Simulation summary

cubic perovskite BaRuO₃, on the lattice of BaFeO3; RPBE (remark: doubtful); magnetization M 0.35 μ_B/atom; vs lab value: unstrained BaRuO3 (3C cubic perovskite, Pm-3m): saturation moment per atom = 0.16 μB
orthorhombic MnCoB₂ [No. 31], +0.5% uniaxial strain along [100]; DFT-LDA; magnetization M 0.49 μ_B/atom; vs lab value: unstrained Co0.5Mn0.5B (alloy, Pnma): saturation moment per atom = 0.4245 μB (VSM)
CrSi2 [Fm-3m]; GGA-PBEsol; magnetization M 0.86 μ_B/atom
CdMnSSe [Cm], +3.6% shear strain between [010] and [001]; GGA-PBEsol; magnetization M 0.00 μ_B/atom
B2 TiCo; GGA-PBEsol; magnetization M 0.37 μ_B/atom
CoAg [Cmmm]; revTPSS; magnetization M 0.88 μ_B/atom
orthorhombic FeCoPtNi [No. 47], +0.8% biaxial strain in the (010) plane; revTPSS; magnetization M 1.41 μ_B/atom; vs lab value: unstrained Fe0.25Co0.25Ni0.25Pt0.25 (alloy, Fm-3m): saturation moment per atom = 1.456 μB (50 K, isothermal magnetization curve)
orthorhombic MnS [No. 36], +0.5% uniaxial strain along [001]; GGA-PBEsol; magnetization M 0.00 μ_B/atom
MnCdCl₄, 2D slab; HSE; magnetization M 0.83 μ_B/atom
Ti3VO8 [Cmmm], +2.4% biaxial strain in the (001) plane; GGA-PBE; magnetization M 0.08 μ_B/atom
hexagonal SnFe₃Ge₂ [No. 187], spins alternating (0001) planes; DFT-LDA; magnetization M 0.00 μ_B/atom
monoclinic Fe₃Rh₃AsP₂ [No. 6]; GGA-PBEsol; magnetization M 0.69 μ_B/atom
monoclinic Hf₂CrN₃ [No. 15]; GGA-PBE; magnetization M 0.33 μ_B/atom
monoclinic HfVZr₂S₈ [No. 12]; revPBE; magnetization M 0.08 μ_B/atom
tetragonal HfWCoSi₂ [No. 119], -1.5% biaxial strain in the (001) plane; GGA-PBEsol; magnetization M 0.23 μ_B/atom
trigonal ordered WReSe₀.₅Te₃.₅ [No. 156]; GGA-PBEsol; magnetization M 0.10 μ_B/atom
tetragonal Fe₅Co₄Pd [No. 123]; GGA-PBEsol; magnetization M 2.10 μ_B/atom
orthorhombic MnFe₂PdB₂ [No. 35], +3% biaxial strain in the (100) plane, other dimensions held; GGA-PBEsol; magnetization M 0.90 μ_B/atom
Cs2FeGaS4 [C2], +1.5% biaxial strain in the (001) plane; r²SCAN; magnetization M 0.00 μ_B/atom
La2ScRuO6 [Fm-3m]; revPBE; magnetization M 0.10 μ_B/atom
orthorhombic K₂NiCrF₇ [No. 74]; r²SCAN; magnetization M 0.46 μ_B/atom
ε-Ag₂V₄O₁₁ [No. 12]; r²SCAN; magnetization M 0.00 μ_B/atom
L12 FeNi3 [Pm-3m], +2% biaxial strain in the (001) plane; GGA-PBE; magnetization M 1.19 μ_B/atom; vs lab value: unstrained FeNi3 (Cu3Au type, Pm-3m): saturation moment per atom = 1.2 μB (0 K, ordered state)
CoCuAl2 [P4/mmm], +1.5% uniaxial strain along [001]; GGA-PBE; magnetization M 0.11 μ_B/atom